Computed values

| Formula | Symmetry | System | Theory | Remark | Result | observed |
|---|---|---|---|---|---|---|
| B2 NiGa | Pm-3m | -1% biaxial strain in the (110) plane | PBEsol | - | lowest ω_opt(Γ) (< 0 if imaginary) 208.3 cm-1 | - |
| CdI2-type tin diselenide | - | (0001) in-plane biaxial strain of +2.4%, no out-of-plane cell relaxation | PBE0 | - | calculated bandgap 1.54 eV | unstrained SnSe2 (1T layered hexagonal (trigonal), P-3m1): band gap = 1.21 eV (77.6 K, scanning tunneling spectroscopy) |
| Al3PAsSb | P3m1, no. 156 | - | PBE | without LO-TO splitting | highest-frequency Γ mode without LO–TO splitting 407 cm-1 | - |
| yttrium niobate | Cmmm, no. 65 | - | LDA | - | formation energy -3.44 eV atom⁻¹ | - |
| CrZr2B2 | P4/mbm, no. 127 | - | PBEsol | not the ground state | density of states N(E) averaged over approximately EF ± 0.2 eV 0.727 states/eV per atom; spin polarization around the Fermi energy -43.60 %; largest on-site spin moment 0.894 Bohr magnetons | - |
| FeTi2La3O9 | P4/mmm, no. 123 | at 16 gigapascals | LDA | - | density of states N(E) averaged over approximately EF ± 0.4 eV 0.358 states/eV per atom | - |
| Co3PtSi4 | R3, no. 146 | - | WC | - | density of states N(E) averaged over approximately EF ± 0.2 eV 0.437 states/eV per atom | - |
| zinc-blende SiGe | F-43m | -2% uniaxial strain along [111] | GFN1-xTB (tight binding) | - | total energy per atom referenced to zero strain 3.540 meV/atom; uniaxial stress (+ tensile, − compressive) -2.473 GPa | - |
| PtSc5Sb3 | P6_3/mcm, no. 193 | -1.5% (0001) biaxial strain | PBE | - | mean atomic volume 21.8 Å³ per atom | - |
| NbTiPb2O6 | P4/mmm, no. 123 | - | PBE+rVV10L | - | density of states N(E) averaged over approximately EF ± 0.2 eV 0.229 states/eV per atom | - |
| 3R-tungsten disulfide | R3m, no. 160 | at 1.5 gigapascals | PBE+D3(BJ) | - | mean atomic volume 16.9 Å³ per atom | WS2 (R3m) at ambient pressure: volume = 17.74 Å³/atom (diffraction) |
| Zn2EuAs2 | P-3m1, no. 164 | - | MACE-MPA-0 (machine-learned potential) | - | mean atomic volume 22.1 Å³ per atom | - |